Computed values

Within DFT-LDA, TiTaVRh in No. 216 is found to have a heat of formation of -0.3 eV per atom. Within PET-OMat-S (machine-learned potential), Y2CoRh2Ge in C2/m is found to have a heat of formation of -0.7 eV per atom. Pb2Si3 in No. 12 was studied in optPBE-vdW (remark: doubtful: it includes the strain energy of another functional's geometry), where its heat of formation equals 0.4 eV per atom. Within r2SCAN meta-GGA, LaTi2GaC in No. 123 is found to have a heat of formation of -0.3 eV per atom. Within GGA-PBEsol, TaPt2Ni in No. 119 is found to have a heat of formation of -0.6 eV per atom. Sn4CGe3 in P-4m2 was studied in DFT-LDA (remark: doubtful: it includes the strain energy of another functional's geometry), where its heat of formation equals 0.4 eV per atom. Hf2ZrInC in P4/mmm was studied in HSE06 hybrid DFT, where its heat of formation equals -0.6 eV per atom. InSbTeO6 in No. 149 was studied in r2SCAN meta-GGA, where its heat of formation equals -1.2 eV per atom. Within r2SCAN meta-GGA, K2CdSiTe4 in No. 121 is found to have a heat of formation of -0.8 eV per atom. Li3ScAs2 in No. 164 was studied in optB88-vdW, where its heat of formation equals -1.0 eV per atom. GaP in No. 187 was studied in GGA-PBEsol, where its heat of formation equals 0.1 eV per atom. As measured, GaP (F-43m) has a formation enthalpy of -103.2 kJ/mol, or -0.5348 eV/atom (298 K, tin solution calorimetry). Ti2Bi5S12 in No. 12 was studied in r2SCAN meta-GGA, where its heat of formation equals -0.7 eV per atom.